Simulation summary

## PbZrBa₂O₆ [Fm-3m, cubic]
PBE results
unit-cell parameter a: 8.572 Å
D_calc: 7.056 g/cm³
average nearest-neighbor distance: 2.293 Å

## Co₆FeMn [P4/mmm, tetragonal]
PBEsol results
unit-cell parameter a: 3.462 Å
cell length c: 6.925 Å
D_calc: 9.289 g/cm³
average nearest-neighbor distance: 2.431 Å
shortest bond length from Fe to its first coordination sphere: 2.448 Å
maximum distance from Fe to its first-shell neighbors: 2.472 Å

## PbSrGeO₄ [P2₁2₁2₁, orthorhombic], (010)-plane biaxial strain: +0.75%
PBE results
unit-cell parameter a: 6.136 Å
cell parameter along the b axis: 7.388 Å
cell length c: 10.17 Å
D_calc: 6.216 g/cm³
average nearest-neighbor distance: 1.958 Å
shortest bond length from O to its first coordination sphere: 1.767 Å

## W₃NbSe₈ [Imm2, orthorhombic], under 4 GPa pressure
PBE+D3(BJ) results
unit-cell parameter a: 3.274 Å
cell parameter along the b axis: 24.44 Å
cell length c: 5.671 Å
D_calc: 9.340 g/cm³
average nearest-neighbor distance: 2.527 Å
shortest bond length from Se to its first coordination sphere: 2.521 Å

## NbTaLi₂O₆ [R3, rhombohedral], (0001)-plane biaxial strain: -0.75%
PBE results
unit-cell parameter a: 5.211 Å
cell length c: 14.48 Å
D_calc: 5.613 g/cm³
average nearest-neighbor distance: 1.953 Å
shortest bond length from Li to its first coordination sphere: 2.120 Å
maximum distance from Li to its first-shell neighbors: 2.324 Å

## MoWSSe₃ [P3m1, trigonal]
PBE+D3(BJ) results
unit-cell parameter a: 3.245 Å
cell length c: 12.60 Å
D_calc: 7.929 g/cm³
average nearest-neighbor distance: 2.490 Å
shortest bond length from W to its first coordination sphere: 2.419 Å
maximum distance from W to its first-shell neighbors: 2.537 Å

## Sc₂YN₃ [Cmcm, orthorhombic], uniaxial [010] strain of -2.25%
PBE results
unit-cell parameter a: 11.68 Å
cell parameter along the b axis: 6.448 Å
cell length c: 4.685 Å
D_calc: 4.157 g/cm³
average nearest-neighbor distance: 2.156 Å
shortest bond length from N to its first coordination sphere: 2.110 Å

## V₃S₄Se₂ [P-3m1, trigonal], uniaxial [11-20] strain of +0.5%
PBE+D3(BJ) results
unit-cell parameter a: 3.204 Å
cell length c: 17.22 Å
D_calc: 4.748 g/cm³
average nearest-neighbor distance: 2.368 Å
shortest bond length from V to its first coordination sphere: 2.328 Å
maximum distance from V to its first-shell neighbors: 2.478 Å

## Mo₂S₃Te [P-6m2, hexagonal]
PBE+D3(BJ) results
unit-cell parameter a: 3.227 Å
cell length c: 24.98 Å
D_calc: 6.129 g/cm³
average nearest-neighbor distance: 2.484 Å
shortest bond length from S to its first coordination sphere: 2.416 Å
maximum distance from S to its first-shell neighbors: 2.419 Å

## Hf4Zr2CN5 [Cm]
r²SCAN results
unit-cell parameter a: 16.73 Å
cell parameter along the b axis: 3.223 Å
cell length c: 5.592 Å
D_calc: 11.43 g/cm³
average nearest-neighbor distance: 2.252 Å
lattice angle β of the conventional cell: 109.4 °

## vanadium(III) oxide chloride [Pmmn, orthorhombic], (001)-plane biaxial strain: +0.75%
r2SCAN+D3(BJ) results
unit-cell parameter a: 3.345 Å
cell parameter along the b axis: 3.768 Å
cell length c: 7.829 Å
D_calc: 3.446 g/cm³
average nearest-neighbor distance: 2.101 Å
shortest bond length from V to its first coordination sphere: 1.965 Å
lab value: VOCl (Pmmn): a = 3.3, b = 3.78, c = 7.91 Å (diffraction, on the paper's own axes); unstrained VOCl (Pmmn): density 3.45 g/cm³ (X-ray density)

## Ni₂PtFe [P-6m2, hexagonal], uniaxial [1-100] strain of +2.4%
PBE results
unit-cell parameter a: 2.678 Å
cell length c: 8.336 Å
D_calc: 12.00 g/cm³
average nearest-neighbor distance: 2.509 Å
shortest bond length from Fe to its first coordination sphere: 2.473 Å
maximum distance from Fe to its first-shell neighbors: 2.678 Å

## V5B2Si [I4/mcm], +1% uniaxial strain along [001]
r²SCAN results
unit-cell parameter a: 5.747 Å
cell length c: 10.81 Å
D_calc: 5.662 g/cm³
average nearest-neighbor distance: 2.178 Å
shortest bond length from V to its first coordination sphere: 2.229 Å
maximum distance from V to its first-shell neighbors: 2.704 Å
lab value: unstrained V5B2Si (T2, I4/mcm): a = 5.81, c = 10.79 Å (X-ray powder diffraction)

## AlSc₃N₄ [Pm-3m, cubic]
PBEsol results
unit-cell parameter a: 4.395 Å
D_calc: 4.263 g/cm³
average nearest-neighbor distance: 2.197 Å

## stannite-type SnCdCu₂Te₄
PBEsol results
unit-cell parameter a: 6.188 Å
cell length c: 12.25 Å
D_calc: 6.147 g/cm³
average nearest-neighbor distance: 2.615 Å
shortest bond length from Cd to its first coordination sphere: 2.805 Å
maximum distance from Cd to its first-shell neighbors: 2.805 Å
lab value: a = 6.2 Å, density 6.1318 g/cm³ (tetragonal, calculated from lattice parameters, X-ray diffraction)

## K3PtFeO4 [Cmcm]
PBE+U results
unit-cell parameter a: 6.310 Å
cell parameter along the b axis: 9.501 Å
cell length c: 11.17 Å

## W₄S₅Se₃ [Cm, monoclinic], uniaxial [001] strain of -1%
PBE+D3(BJ) results
unit-cell parameter a: 25.43 Å
cell parameter along the b axis: 3.206 Å
cell length c: 5.484 Å
D_calc: 8.615 g/cm³
average nearest-neighbor distance: 2.433 Å
shortest bond length from W to its first coordination sphere: 2.391 Å

## Ge₂STe [R3m, rhombohedral]
PBEsol results
unit-cell parameter a: 3.970 Å
cell length c: 19.70 Å
D_calc: 5.650 g/cm³
average nearest-neighbor distance: 2.705 Å
shortest bond length from Ge to its first coordination sphere: 2.601 Å
maximum distance from Ge to its first-shell neighbors: 2.856 Å

## Zr₃N₂O₃ [Cmcm, orthorhombic], under 6 GPa pressure
PBE results
remark: doubtful
unit-cell parameter a: 4.024 Å
cell parameter along the b axis: 10.57 Å
cell length c: 10.56 Å

## HfWN2 [P-6m2]
r²SCAN results
unit-cell parameter a: 2.941 Å
cell length c: 5.788 Å
D_calc: 14.95 g/cm³
average nearest-neighbor distance: 2.184 Å
shortest bond length from N to its first coordination sphere: 2.133 Å
maximum distance from N to its first-shell neighbors: 2.582 Å

## GeSi₃ [C2/m, monoclinic], uniaxial [100] strain of -1.5%
PBE results
unit-cell parameter a: 12.80 Å
cell parameter along the b axis: 3.928 Å
cell length c: 6.803 Å
D_calc: 3.092 g/cm³
average nearest-neighbor distance: 2.373 Å
shortest bond length from Ge to its first coordination sphere: 2.405 Å

## Mo₂S₂SeTe [P3m1, trigonal], (0001)-plane biaxial strain: +1.2%
PBE+D3(BJ) results
unit-cell parameter a: 3.298 Å
cell length c: 12.55 Å
D_calc: 6.496 g/cm³
average nearest-neighbor distance: 2.507 Å
shortest bond length from Te to its first coordination sphere: 2.695 Å
maximum distance from Te to its first-shell neighbors: 2.695 Å

## Cr₂PAs [P-6m2, hexagonal], under 3 GPa pressure
PBE results
unit-cell parameter a: 3.481 Å
cell length c: 5.529 Å
D_calc: 6.005 g/cm³
average nearest-neighbor distance: 2.420 Å
shortest bond length from As to its first coordination sphere: 2.480 Å
maximum distance from As to its first-shell neighbors: 2.480 Å

## NiPtSi₂ [Pmn2₁, orthorhombic]
PBEsol results
unit-cell parameter a: 3.497 Å
cell parameter along the b axis: 5.341 Å
cell length c: 5.759 Å
D_calc: 9.570 g/cm³
average nearest-neighbor distance: 2.345 Å
shortest bond length from Ni to its first coordination sphere: 2.348 Å

## K₁₀N₃Cl [P-6m2, hexagonal]
PBEsol results
remark: doubtful
unit-cell parameter a: 10.32 Å

## Hf₄SSe₇ [Cm, monoclinic], (100)-plane biaxial strain: -1.2%
PBE+D3(BJ) results
unit-cell parameter a: 25.06 Å
cell parameter along the b axis: 3.662 Å
cell length c: 6.325 Å
D_calc: 7.676 g/cm³
average nearest-neighbor distance: 2.626 Å
shortest bond length from Se to its first coordination sphere: 2.653 Å

## NbRuO₄ [Cmmm, orthorhombic], (100)-plane biaxial strain: +1.6%
PBE results
unit-cell parameter a: 6.628 Å
cell parameter along the b axis: 6.839 Å
cell length c: 3.095 Å
D_calc: 6.107 g/cm³
average nearest-neighbor distance: 2.019 Å
shortest bond length from O to its first coordination sphere: 2.003 Å

## Fe₄ZrCa [F-43m, cubic]
PBEsol results
unit-cell parameter a: 7.003 Å
D_calc: 6.859 g/cm³
average nearest-neighbor distance: 2.613 Å

## MnCuK₄F₈ [P4/mmm, tetragonal]
PBE+U results
unit-cell parameter a: 4.200 Å
cell length c: 13.23 Å

## SnAgAu₂ [P-6m2, hexagonal], (0001)-plane biaxial strain: -0.8%
r²SCAN results
unit-cell parameter a: 4.225 Å
cell length c: 5.607 Å
D_calc: 11.89 g/cm³
average nearest-neighbor distance: 2.788 Å
shortest bond length from Sn to its first coordination sphere: 2.824 Å
maximum distance from Sn to its first-shell neighbors: 2.824 Å

## WMoSe3Te [P3m1]
PBE+D3(BJ) results
unit-cell parameter a: 3.326 Å
cell length c: 12.99 Å
D_calc: 8.597 g/cm³
average nearest-neighbor distance: 2.563 Å

## Ti₃HfSi₂Ge₂ [Pm, monoclinic], uniaxial [100] strain of -2%
PBEsol results
unit-cell parameter a: 4.999 Å
cell parameter along the b axis: 3.723 Å
cell length c: 6.685 Å
D_calc: 6.988 g/cm³
average nearest-neighbor distance: 2.525 Å
shortest bond length from Ti to its first coordination sphere: 2.530 Å